At the r2SCAN meta-GGA level, the (001) facet of Hf$_2$IrPd [C2/m] (13.3 Å slab) shows an E$_{vac}$ − E$_F$ of 4.3 eV.

At the MACE-MPA-0 (machine-learned potential) level, the Be$_\text{Se}$ defect in beta-InSe (substitution level 1/16) (remark: doubtful: it includes the strain energy of another functional's geometry) shows a substitutional energy of 3.7 eV.

At the HSE06 hybrid DFT level, the (010) facet of RbNa$_4$I$_5$ [C2/m] (4.6 Å slab) shows an electron affinity of 1.8 eV.

According to SevenNet-0 (machine-learned potential), Zr$_5$ScFe$_4$Cu$_2$ [I4/mmm] has a bulk modulus K of 136 GPa.

At the DFT-LDA level, the (11$\bar{2}$0) facet of Ge$_3$C [R$\bar{3}$m] (5.4 Å slab) (remark: doubtful: it includes the strain energy of another functional's geometry) shows a surface energy per unit area of 0.7 J/m2.

According to DFT (PBEsol), LaTaN2O [Pmc21] has an E$_{form}$ of -2.1 eV atom⁻¹.

At the r2SCAN meta-GGA level, MoNiP [Pnma] shows an atomic volume of 12 Å³ per atom. In the lab, MoNiP (P-62m) shows a volume of 12.24 Å³/atom (diffraction).

According to PBEsol+D3(BJ), the (100) surface of BiPO4 [Cmcm] (3.5 Å film) has a calculated minimum direct band gap of 3.218 eV.

According to WC, TiCoAl$_5$ [P4/mmm] has a calculated band-gap energy of 0.0 eV.

According to HSE06 hybrid DFT, the Mn$_\text{Al}$ defect (site 2 of 2) in rhombohedral Al$_4$C$_3$ [R$\bar{3}$m] (substitution level 1/16) (remark: doubtful: it includes the strain energy of another functional's geometry) has a substitutional energy of 1.8 eV.

According to r²SCAN+rVV10, the Ni$_\text{Ir}$ defect in IrPt$_3$ [Pm$\bar{3}$m] (substitution level 1/8) has an electronic density of states near the Fermi level (within about 0.4 eV) of 1.374 states/eV per atom.

At the DFT-LDA level, Cd replacing Al (12-fold site) in Al8Fe4U [C2/m, monoclinic] (1-in-16 replacement) shows an electronic density of states near the Fermi level (within about 0.4 eV) of 1.091 states/eV per atom, a DOS spin polarization near E$_F$ of 21.39 %, a net magnetic moment of the simulation cell (spin only) of 12.27 μB and a maximum atom-resolved spin moment of 1.306 μB.